DFT results

With DFT (PBEsol), we obtain for orthorhombic Y3Pd4Si4 (space group Immm, no. 71) (compare: mixture) a V_0 (PBEsol) of 17.35 Å³/atom and a PBEsol formation energy of -1.027 eV atom⁻¹.
With DFT (PBEsol), we obtain for cubic GdPd2Sn (space group Fm-3m, no. 225) (compare: structure) a V_0 (PBEsol) of 19.05 Å³/atom, a PBEsol formation energy of -0.851 eV atom⁻¹ and a highest PBEsol on-site magnetic moment of 6.96 Bohr magnetons.
Calculations on monoclinic TaO2 (space group P21/c, no. 14) (compare: mixture) with DFT (PBEsol) yield a V_0 (PBEsol) of 11.51 Å³/atom and a PBEsol formation energy of -2.676 eV atom⁻¹. In experiments on TaO2 (I41/a), the volume is 11.31 Å³/atom (diffraction).
Calculations on rhombohedral NaPbF3 (space group R3c, no. 161) (compare: mixture) with DFT (PBEsol) yield a V_0 (PBEsol) of 16.20 Å³/atom and a PBEsol formation energy of -2.464 eV atom⁻¹.
Calculations on pyrite-type PdAs2 (compare: elements) with DFT (PBEsol) yield a V_0 (PBEsol) of 17.85 Å³/atom and a PBEsol formation energy of -0.364 eV atom⁻¹. When it is measured, the volume is 17.81 Å³/atom (diffraction).
Calculations on monoclinic WNiIr (space group P21/m, no. 11) (compare: mixture) with DFT (PBEsol) yield a V_0 (PBEsol) of 13.36 Å³/atom and a PBEsol formation energy of -0.232 eV atom⁻¹.
Calculations on triclinic Br2O3 (space group P1, no. 1) (compare: elements) with DFT (PBEsol) yield a V_0 (PBEsol) of 21.91 Å³/atom and a PBEsol formation energy of 0.190 eV atom⁻¹.
With DFT (PBEsol), we obtain for rhombohedral Sr3CaHfO6 (space group R-3c, no. 167) (compare: mixture) a V_0 (PBEsol) of 14.87 Å³/atom and a PBEsol formation energy of -3.093 eV atom⁻¹.
With DFT (PBEsol), we obtain for hexagonal LaNi2SbO6 (space group P63/m, no. 176) (compare: mixture) a V_0 (PBEsol) of 13.17 Å³/atom, a PBEsol formation energy of -1.688 eV atom⁻¹ and a highest PBEsol on-site magnetic moment of 1.49 Bohr magnetons.
With DFT (PBEsol), we obtain for LaYO3 (space group R3c) (compare: mixture) a V_0 (PBEsol) of 15.40 Å³/atom and a PBEsol formation energy of -3.525 eV atom⁻¹.
With DFT (PBEsol), we obtain for Tb2NiSb4 (space group P-4m2) (compare: elements) (remark: 4f levels left out) a V_0 (PBEsol) of 24.06 Å³/atom and a PBEsol formation energy of -0.799 eV atom⁻¹.
Calculations on Y2Rh3PtSi4 (space group Ibam) (compare: mixture) with DFT (PBEsol) yield a V_0 (PBEsol) of 16.09 Å³/atom and a PBEsol formation energy of -1.164 eV atom⁻¹.